| Formula | Space group | System | Functional | Remark | Result | experiment |
|---|---|---|---|---|---|---|
| Na2Mn3VO8 | R-3m | - | DFT-PBEsol | - | cell volume per atom 11 A^3/atom | - |
| AlN | Fm-3m | - | GLLB-SC | - | calculated minimum direct band gap 7.591 eV | AlN (F-43m): smallest direct gap = 5.93 eV (film, spectroscopic ellipsometry) |
| HfSiO4 | Cmmm | (001) in-plane biaxial strain of -3% | DFT-PBE | - | d_max from Hf to its first coordination shell 2.042 Å; (001) out-of-plane strain 2.164 % | - |
| VTi3Si2Ge2 | Pm | (010) in-plane biaxial strain of +2.4% | vdW-DF-cx | - | calculated bandgap energy 0.0 eV | - |
| MnFePdNi5 | Amm2 | (001) in-plane biaxial strain of +1.5% | PET-OMat-S (machine-learned potential) | - | cell volume per atom 12 A^3/atom | - |
| PdNi | R-3m | -1% [11-20] uniaxial strain | SevenNet-l3i5 (machine-learned potential) | - | cell volume per atom 13 A^3/atom | - |
| PbSiCSn | Pmm2 | in the GeSiCSn lattice | DFT-PBEsol | - | ⟨dNN⟩ 2.092 Å; mean bond length between the Pb site and its 4 nearest neighbours 2.653 Å | - |
| Zr2TaNbN4 | P-6m2 | (11-20) in-plane biaxial strain of +0.75% | DFT-PBE | - | cell volume per atom 11 A^3/atom | - |
| HfSi2C2Sn | P3m1 | - | DFT-PBE | - | near-Fermi-level density of states (DOS, window half-width ≈ 0.4 eV) 0.318 states/eV per atom | - |
| W | Fm-3m | - | WC | doubtful: the cell is unstable against strain in DFT | single-crystal elastic constant C11 91.69 GPa; single-crystal elastic constant C12 403.3 GPa; single-crystal elastic constant C44 -119.8 GPa | - |
| ordered Si0.5Sn0.5 | P6_3/mmc | - | DFT-PBEsol | doubtful | average Fermi velocity 10.19 10⁵ m/s | - |
| fluorite-type CoSi2 | Fm-3m | +2% biaxial strain in the (001) plane | DFT (LDA) | without LO-TO splitting | maximum zone-center phonon frequency (no LO-TO splitting) 366 1/cm | - |
| Cd2Sn2Se3S | I4/mmm | external pressure of 1 GPa | DFT (LDA) | - | cell volume per atom 23 A^3/atom | - |
| 2H-SiC | P6_3mc | - | HSE06@PBE | - | calculated minimum direct band gap 5.059 eV | SiC (cubic, F-43m): smallest direct gap = 6.0 eV (300 K) |
| In2AlPAs2 | Cm | at 4 GPa | DFT-PBE | - | d_max from Al to its first coordination shell 2.456 Å; dilatation ΔV/V -5.821 % | - |
| Pb2BiNbO6 | Amm2 | -1% biaxial strain in the (010) plane | optB86b-vdW | - | effective mass of electrons 0.58 m_0 | - |